dichromium boride (Cr$_2$B) in No. 70, +3% uniaxial strain along [100]
functional: PET-MAD-S 1.6 (machine-learned potential)
volume: 9 Å^3/atom
expt.: unstrained Cr2B (I4/mcm): volume 9.67 Å³/atom (diffraction)

TiTaRe$_3$ in No. 42, -3.6% biaxial strain in the (001) plane
functional: DFT (PBEsol)
volume: 15 Å^3/atom

Ti$_4$CuNi in No. 123, at 8 GPa
functional: HISS
volume: 14 Å^3/atom

MnGaSn in I4/mmm, no spin
functional: DFT (PBEsol)
volume: 17 Å^3/atom

Sr$_2$IrPt$_3$In$_4$ in No. 115, at 3 GPa
functional: r2SCAN+D3(BJ)+SOC
volume: 22 Å^3/atom

ZnAuAg3 in Cm
functional: PET-MAD-S 1.6 (machine-learned potential)
volume: 17 Å^3/atom

Ta$_3$MoSe$_8$ in No. 44, +1% uniaxial strain along [100]
functional: r2SCAN+D3(BJ)
volume: 22 Å^3/atom

TaCaNO2 in P4mm
functional: SCAN
volume: 13 Å^3/atom